DFT results

[rev-vdW-DF2] TiPtSe2Te2 in #156, +3% uniaxial strain along [1-100]: volume = 24.3 Å³ per atom
[DFT-LDA] ε-CoSi, +1% uniaxial strain along [111]: volume = 10.4 Å³ per atom
[PET-OMAD-S+D3(BJ) (machine-learned potential)] C10H10O2S2 in #15, -0.75% biaxial strain in the (010) plane: volume = 9.7 Å³ per atom [lab value: unstrained C10H10O2S2 (C2/c): volume 10.54 Å³/atom (153 K, diffraction)]
[HSE] Ag-Co compound AgCo7 in #187 (remark: doubtful: the cell isn't fully relaxed): volume = 13.1 Å³ per atom
[GGA-PBEsol] Np-Cu-Al compound NpCu4Al8 in #139, +1.5% biaxial strain in the (001) plane: volume = 15.2 Å³ per atom
[r²SCAN+D3(BJ)] C7H6ClN3O4S2 in P1: volume = 11.2 Å³ per atom [lab value: volume 11.34 Å³/atom (130 K, diffraction)]
[MACE-MPA-0 (machine-learned potential)] Nb-Co-Ni-Ga compound Nb2Co8NiGa in #156: volume = 12.3 Å³ per atom
[GGA-PBEsol] BaSrMnZn2As2O2 in #107, +0.5% biaxial strain in the (001) plane: volume = 17.9 Å³ per atom